First-principles data

| Compound | Symmetry | Theory | Remark | Result | expt. |
|---|---|---|---|---|---|
| sulvanite Cu3S4V | - | r2SCAN0 | without LO-TO splitting | highest zone-center phonon frequency 472 cm-1 | - |
| CdCs2Ge3Se8 | P2_12_12_1 | LAK | - | lattice constant a 7.884 Å; lattice constant b 13.103 Å; lattice constant c 18.270 Å | a = 7.705, b = 12.682, c = 17.821 Å (293 K, diffraction, on the paper's own axes) |